orthorhombic SrCa2Ga4 in Immm, no. 71 | r²SCAN+D4 | volume 26 Å³/atom
rutile-type ruthenium dioxide, -0.75% biaxial strain in the (001) plane | r²SCAN+SOC | volume 10 Å³/atom; vs expt.: unstrained RuO2 (P42/mnm): volume = 10.46 Å³/atom (diffraction)
tetragonal MgCu2HfTe4 in I-42m, no. 121, -3% biaxial strain in the (001) plane | r2SCAN meta-GGA | volume 29 Å³/atom
monoclinic Ga3AlNAs3 in Pm, no. 6, +1% biaxial strain in the (001) plane | MACE-MPA-0+D3(BJ) (machine-learned potential) | volume 19 Å³/atom
Y2ZnSi2 in Immm | PET-MAD-S 1.6 (machine-learned potential) | volume 20 Å³/atom
CdZnHg2STe3 in Amm2 | HSE06 hybrid DFT | volume 31 Å³/atom
orthorhombic silicon carbide (SiC) in Imm2, no. 44, +1.5% biaxial strain in the (010) plane | r2SCAN meta-GGA | volume 11 Å³/atom; vs expt.: unstrained SiC (R3m): volume = 10.33 Å³/atom (diffraction)
Ca4SnPbTe6 in C2/m | PET-OMAD-S (machine-learned potential) | volume 32 Å³/atom
In7NAs6 in R3m | r2SCAN meta-GGA | volume 27 Å³/atom
cubic dicopper antimonide (Cu2Sb) in Fm-3m, no. 225 | GGA-PBEsol | volume 18 Å³/atom; vs expt.: Cu2Sb (P4/nmm): volume = 16.28 Å³/atom (diffraction)
orthorhombic WMoIrCu in Pmmm, no. 47 | SevenNet-l3i5 (machine-learned potential) | volume 15 Å³/atom
SrMg2P2O8 in P-3 | PET-MAD-S 1.6 (machine-learned potential) | volume 14 Å³/atom
cubic SrPdZn4 in F-43m, no. 216 | HISS+SOC | volume 17 Å³/atom
MgCu2GeTe4 in I-42m, at 4 GPa | optPBE-vdW | volume 27 Å³/atom
cubic PtSi2 in Fm-3m, no. 225 | SevenNet-l3i5 (machine-learned potential) | volume 16 Å³/atom
hexagonal La2GaAl2Ge in P-6m2, no. 187 | rev-vdW-DF2 | volume 24 Å³/atom
orthorhombic RbO2Cl in Cmcm, no. 63, -1% biaxial strain in the (001) plane | r2SCAN meta-GGA | volume 20 Å³/atom
monoclinic lithium fluorosulfonate (LiSO3F) in C2/m, no. 12, -0.75% biaxial strain in the (001) plane | HSE06+D3(BJ) | volume 12 Å³/atom; vs expt.: unstrained LiSO3F (C2/m): volume = 13.50 Å³/atom (diffraction)
tetragonal InLa2Zn3Al4 in P-4m2, no. 115 | AM05 | volume 20 Å³/atom
Ba2AuIn3 in Cm | PET-MAD-S 1.6 (machine-learned potential) | volume 31 Å³/atom
tetragonal GaSc4N5 in I4/m, no. 87 | GGA-PBEsol | volume 11 Å³/atom
Ba2HfSe4 in I4/mmm | WC | volume 30 Å³/atom
cubic FrCsPb2F6 in Fm-3m, no. 225 | r²SCAN+rVV10 | volume 22 Å³/atom
tetragonal Rb2CaCl2I2 in I4/mmm, no. 139, at 4.5 GPa | GGA-PBEsol | volume 31 Å³/atom